DFT results

Crystal & Space group & System & Functional & Average volume per atom [A^3/atom] & experimental value \\
\hline
Cd2SeTe & R-3m & - & revPBE+D3(BJ) & 24 & - \\
Cu4InBi & P-6m2, #187 & at 8 GPa & PBE & 16 & - \\
LaOI & P4/nmm, #129 & - & PET-OMAD-S+D3(BJ) (machine-learned potential) & 24 & volume 26.12 Å³/atom (diffraction) \\
HfVO4 & Cmmm & - & BLYP & 12 & - \\
MgZn2S2Se & P3m1 & - & revPBE & 23 & - \\
Cd3Ag2 & P4/mmm, #123 & - & PET-OMat-S (machine-learned potential) & 20 & - \\
Mg5ZnO6 & P31m, #157 & +3% biaxial strain in the (10-10) plane & rigid-ion Morse (force field) & 12 & - \\
FeNi5 & P-3m1, #164 & -1.2% uniaxial strain along [0001] & EAM (force field) & 11 & - \\
Mg2CdHg2S5 & I-4m2, #119 & - & MACE-MPA-0 (machine-learned potential) & 25 & - \\
Zn2HfSiO6 & R3 & - & PBE & 10 & - \\
PbTi2SnO6 & P4/mmm, #123 & at 4.5 GPa & r2SCAN & 12 & - \\
GaAl3O6 & R3, #146 & -1.5% biaxial strain in the (0001) plane & MACE-MPA-0 (machine-learned potential) & 9 & - \\